Co2 Cu1 Hf3 (space group P4/mmm) by r²SCAN (remark: without LO-TO splitting) → top zone-centre optical mode 192 cm⁻¹
Al2 Hf1 Ti1 (space group P4/mmm), shear strain of +1.5% between the [001] and [110] directions by r²SCAN (remark: without LO-TO splitting) → top zone-centre optical mode 319 cm⁻¹
F5 Pd1 Rb2 (space group P4/mmm), external pressure of 5 GPa by PET-MAD-S 1.6 (machine-learned potential) (remark: without LO-TO splitting) → top zone-centre optical mode 574 cm⁻¹
Mg2 Sr1 Y1 (space group Fm-3m) by HSE (remark: without LO-TO splitting) → top zone-centre optical mode 194 cm⁻¹
Zr2As (space group I4/mmm), at 8 GPa by HSE (remark: without LO-TO splitting) → top zone-centre optical mode 297 cm⁻¹
F1 H6 N1 Si1 (space group R3m) by vdW-DF3-opt1 (remark: without LO-TO splitting) → top zone-centre optical mode 2823 cm⁻¹
As5 Ga1 In4 (space group Imm2), [100] axis strained uniaxially by -3% by r²SCAN (remark: without LO-TO splitting) → top zone-centre optical mode 249 cm⁻¹ [measured: unstrained In0.8Ga0.2As (alloy, F-43m): highest zone-centre phonon 250 cm⁻¹ (far-infrared reflectivity)]
CdHgSTe (space group R3m) by GGA-PBEsol (remark: without LO-TO splitting) → top zone-centre optical mode 280 cm⁻¹
Mg5STe4 (space group I-4m2) by PET-OMAD-S (machine-learned potential) (remark: without LO-TO splitting) → top zone-centre optical mode 301 cm⁻¹
N2 V1 Y1 (space group P63/mmc) by HSE (remark: without LO-TO splitting) → top zone-centre optical mode 737 cm⁻¹
Cd3Zn2Se3STe (space group Cm), +2% uniaxial strain along [010], other dimensions held by Stillinger-Weber (force field) (remark: without LO-TO splitting) → top zone-centre optical mode 398 cm⁻¹
Cu2 S1 Te2 (space group C2/m) by r²SCAN (remark: without LO-TO splitting) → top zone-centre optical mode 282 cm⁻¹
Hg3Se2Te (space group Pmm2) by PET-OMat-S (machine-learned potential) (remark: without LO-TO splitting) → top zone-centre optical mode 155 cm⁻¹
B2 CoAl (space group Pm-3m), +2% biaxial strain in the (111) plane by HSE03 (remark: without LO-TO splitting) → top zone-centre optical mode 348 cm⁻¹
Au1 Ni2 Ta1 (space group I4/mmm) by HSE (remark: without LO-TO splitting) → top zone-centre optical mode 217 cm⁻¹
CsIn2ClBr2 (space group I4/mmm) by HSE (remark: without LO-TO splitting) → top zone-centre optical mode 118 cm⁻¹
SnPb2O4 (space group P1) by rVV10 (remark: without LO-TO splitting) → top zone-centre optical mode 615 cm⁻¹
As1 Ga2 Sb1 (space group Pmm2) by GGA-PBEsol (remark: without LO-TO splitting) → top zone-centre optical mode 253 cm⁻¹
ScYO4 (space group Cm) by PET-OMat-S+D3(BJ) (machine-learned potential) (remark: without LO-TO splitting) → top zone-centre optical mode 884 cm⁻¹
Cs1 Se2 Y1 (space group R-3m) by r²SCAN (remark: without LO-TO splitting) → top zone-centre optical mode 205 cm⁻¹
Cr3MnSn2 (space group P4mm) by GGA-PBEsol (remark: without LO-TO splitting) → top zone-centre optical mode 314 cm⁻¹
As1 In6 N2 P2 Sb1 (space group P1) by r²SCAN (remark: without LO-TO splitting) → top zone-centre optical mode 513 cm⁻¹
Al4 As2 P1 Sb1 (space group I-42m), ε = +3% along [100], all other strain components zero by GGA-PBEsol (remark: without LO-TO splitting) → top zone-centre optical mode 389 cm⁻¹
B1 Fe1 (space group P-6m2), +1.5% biaxial strain parallel to (11-20) by DFT-LDA (remark: without LO-TO splitting) → top zone-centre optical mode 633 cm⁻¹
Na2 S4 Sn1 Zr1 (space group P2/m), in the Na2SnZrSe4 lattice by GGA-PBEsol (remark: without LO-TO splitting) → top zone-centre optical mode 280 cm⁻¹
Cu10 In1 Sn1 (space group C2/m) by r²SCAN (remark: without LO-TO splitting) → top zone-centre optical mode 236 cm⁻¹
NiPt3 (space group Pmmm), on the lattice of NiCu3 by MACE-MPA-0 (machine-learned potential) (remark: without LO-TO splitting) → top zone-centre optical mode 329 cm⁻¹
S2 Te3 Zn5 (space group I-4m2) by Stillinger-Weber (force field) (remark: without LO-TO splitting) → top zone-centre optical mode 431 cm⁻¹
CaGe2O5 (space group P-1), +2% biaxial strain in the (100) plane by rigid-ion Morse (force field) (remark: without LO-TO splitting) → top zone-centre optical mode 932 cm⁻¹
La1 Lu2 Zn1 (space group P4mm) by HSE (remark: without LO-TO splitting) → top zone-centre optical mode 132 cm⁻¹
Al1 Ge2 Mg1 Y1 (space group P3m1) by r²SCAN (remark: without LO-TO splitting) → top zone-centre optical mode 302 cm⁻¹
Ge3 Sn1 (space group R-3m) by DFT-LDA (remark: without LO-TO splitting) → top zone-centre optical mode 280 cm⁻¹